Simulation summary

CsAu3Se2 (P-3m1), -2.25% biaxial strain in the (10-10) plane / DFT-PBEsol / unit-cell parameter c: 5.295 angstrom / calculated density: 8.403 g/cm3 / average nearest-neighbor distance: 2.647 angstrom / min. Au–1NN distance: 2.442 angstrom / d$_{max}$ from Au to its first coordination shell: 2.447 angstrom / relative change in the (10$\bar{1}$0) interplanar spacing: 2.670 %; vs observed: unstrained CsAu3Se2 (P-3m1): c = 5.205 Å (single crystal, single-crystal diffraction)
Mo2 S3 Se5 W2 (No. 156) / GFN1-xTB (tight binding) / computed band gap E$_g$: 0.45 eV
Al1 In1 N2 (No. 115) / PW91 / volume: 13.1 Å³ per atom
ZrOS (F-43m) / WC / m$_e$*: 0.43 m0
GaS (R-3m), -2% uniaxial strain along [1-100] / HSE06@PBE / computed band gap E$_g$: 2.24 eV; vs observed: GaS (3-layer polytype, R-3m): band gap 2.55 eV (film, room-temperature photoluminescence)
In8 S1 Se5 Te2, two-dimensional crystal, uniaxial strain of +3% in the sheet plane, transverse to the shortest primitive vector / HSE06@PBE / computed minimum vertical band gap: 2.012 eV
Ag2 Ge1 K2 O6 Si1 (No. 5) / DFT-HSE06 / computed minimum vertical band gap: 2.819 eV
Cd1 Te2 Zn1 (No. 156), -1% equibiaxial strain in (0001) / DFT-r2SCAN / a: 4.415 angstrom / unit-cell parameter c: 7.440 angstrom / calculated density: 5.725 g/cm3 / average nearest-neighbor distance: 2.692 angstrom / min. Te–1NN distance: 2.649 angstrom / d$_{max}$ from Te to its first coordination shell: 2.822 angstrom